trigonal W2NbReS8 (P3m1)
functional: PBE+D3(BJ)
ΔEf: -0.9 eV atom⁻¹

Sb2SeTe2 (R3m)
functional: GW (G0W0@PBEsol)
calculated min. direct gap: 0.210 eV
measured: Sb2SeTe2 (alloy, R-3m): band gap 0.42 eV (98 K, FTIR)

orthorhombic FeCoNi (Imm2), uniaxial [100] strain of -2%
functional: MACE-MPA-0 (machine-learned potential)
strain-induced change in total energy: 3.058 meV/atom
uniaxial stress (tension positive): -4.613 GPa

MoN (P63/mmc)
functional: PBEsol
density of electronic states g(E) within roughly 0.2 eV on either side of the Fermi level: 0.377 states/eV per atom
relative energy E_rel (reference: P63mc structure): 8.91 meV/atom

orthorhombic Zn3SO2 (Cmc21), +1.5% biaxial strain parallel to (001)
functional: PBE
maximum distance from Zn to its first-shell neighbors: 2.041 Å
relative change in the (001) interplanar spacing: -1.245 %

Sc2RuBiO6 (R3), -1.5% biaxial strain in the (0001) plane
functional: PBE
relative change in the (0001) interplanar spacing: 2.052 %

trigonal GaAl2As3 (P3m1)
functional: rSCAN
calculated VBM–CBM gap: 1.4 eV

tetragonal Sc2InAlN4 (I-4m2), -0.8% biaxial strain parallel to (100)
functional: GW (G0W0@PBEsol)
calculated min. direct gap: 2.783 eV

LiNb2AgO6 (R32), +2% uniaxial strain along [0001], other dimensions held
functional: PET-OMat-S (machine-learned potential)
strain-induced change in total energy: 3.387 meV/atom
uniaxial stress (tension positive): 4.573 GPa

monoclinic Ga4P2AsSb (Cm)
functional: PBE
lattice parameter along the a axis: 13.49 Å
cell parameter along the b axis: 4.062 Å
length of lattice vector c: 7.041 Å
volumetric mass density: 4.699 g/cm3
average nearest-neighbor distance: 2.436 Å
β angle of the conventional unit cell: 100.0 °

trigonal AlB5N4As2 (P3m1), at the lattice parameters of AlB5N4P2
functional: rVV10
calculated VBM–CBM gap: 0.0 eV

Lu4IrAuAg2 (R-3m), -3.6% uniaxial strain along [0001], other dimensions held
functional: PBEsol
average nearest-neighbor distance: 2.823 Å
shortest bond length from Ag to its first coordination sphere: 2.840 Å
maximum distance from Ag to its first-shell neighbors: 3.421 Å